{"compound": "AlCuMg₂Te₄", "space_group": "I-42m, #121", "method": "DD-r2SCANH", "theoretical band gap Eg [eV]": 2.7}
{"compound": "SnCdCu₂S₂Se₂", "space_group": "Amm2, #38", "method": "HSE06", "theoretical band gap Eg [eV]": 1.0}
{"compound": "GaCr", "space_group": "Pm-3m, #221", "method": "r2SCAN", "theoretical band gap Eg [eV]": 0.0}
{"compound": "B2 InPd", "system": "biaxially strained by +3.6% in the (110) plane", "method": "r2SCAN", "theoretical band gap Eg [eV]": 0.0, "measured": "unstrained InPd (B2, Pm-3m): band gap 0 eV (a metal, no gap)"}
{"compound": "alpha-PbO", "space_group": "P4/nmm, #129", "system": "applied [100]–[001] shear of +6.75%", "method": "HSE06", "theoretical band gap Eg [eV]": 1.9, "measured": "unstrained PbO (α-PbO litharge, tetragonal, P4/nmm): band gap 1.92 eV"}
{"compound": "HfTiZr2O2", "space_group": "P1", "system": "at 4.5 GPa", "method": "HSE06", "theoretical band gap Eg [eV]": 0.0}
{"compound": "Zr₂Hf₂S₇Se", "space_group": "P3m1, #156", "method": "HSE12", "theoretical band gap Eg [eV]": 1.4}
{"compound": "VTlF₈", "space_group": "Amm2, #38", "system": "+1% [001] uniaxial strain", "method": "M06-SX", "theoretical band gap Eg [eV]": 3.8}
{"compound": "PtV₃", "space_group": "Pm-3m, #221", "method": "PBEsol", "theoretical band gap Eg [eV]": 0.0, "measured": "PtV3 (Pm-3n): band gap 0 eV (a metal, no gap)"}
{"compound": "ordered In₁.₅Al₀.₅O₃", "space_group": "R3, #146", "system": "under 9 GPa pressure", "method": "mBJ", "theoretical band gap Eg [eV]": 3.9}
{"compound": "Ni₄Pt₂Mn", "space_group": "C2/m, #12", "method": "HSE06", "theoretical band gap Eg [eV]": 0.0}
{"compound": "Ag₃Cd", "space_group": "P6₃/mmc, #194", "system": "in the PdAg₃ lattice", "method": "r2SCAN", "theoretical band gap Eg [eV]": 0.0}
{"compound": "ZnN6", "space_group": "P21/c", "method": "OFR2", "theoretical band gap Eg [eV]": 3.4}
{"compound": "Mg₅SSeTe₃", "space_group": "R3m, #160", "system": "+2.4% [1-100] uniaxial strain", "method": "r2SCANh", "theoretical band gap Eg [eV]": 2.7}
{"compound": "HgCd₅Se₄Te₂", "space_group": "P3m1, #156", "method": "PBEsol+D3", "theoretical band gap Eg [eV]": 0.0}
{"compound": "PtTaGe", "space_group": "Pnma, #62", "method": "SCAN+rVV10", "theoretical band gap Eg [eV]": 0.0}
{"compound": "FeAg₂GeSe₄", "space_group": "Pmn2₁, #31", "method": "PBEsol", "remark": "not the ground state", "theoretical band gap Eg [eV]": 0.0}
{"compound": "PdPt₂Ni₂Ru", "space_group": "P4/mmm, #123", "system": "(001) biaxial strain, ε∥ = +2%, ε⊥ = 0", "method": "SCAN+rVV10", "remark": "doubtful", "theoretical band gap Eg [eV]": 0.0}
{"compound": "CuLi₄Br₅", "space_group": "R3m, #160", "method": "LDA", "theoretical band gap Eg [eV]": 2.0}
{"compound": "Be2HgZnTeSe3", "space_group": "Cm", "system": "+1.6% biaxial strain in the (001) plane", "method": "HSE06", "theoretical band gap Eg [eV]": 1.4}
{"compound": "Bi₃La₄Te", "space_group": "P2/c, #13", "system": "(100) biaxial strain, ε∥ = +1%, ε⊥ = 0", "method": "HSE06", "theoretical band gap Eg [eV]": 0.0}
{"compound": "ordered Ti₀.₅Zr₀.₅O₂", "space_group": "C2/m, #12", "system": "ε = +3% along [001], all other strain components zero", "method": "PBEsol", "theoretical band gap Eg [eV]": 3.1, "measured": "unstrained Ti0.5Zr0.5O2 (alloy, Pbcn): band gap 3.65 eV (diffuse reflectance at room temperature)"}
{"compound": "WLiNaO₄", "space_group": "I-4, #82", "method": "TASK", "theoretical band gap Eg [eV]": 6.4}
{"compound": "Os₇W₆", "space_group": "R-3m, #166", "system": "in the W₆Fe₇ lattice", "method": "HSE06", "theoretical band gap Eg [eV]": 0.0}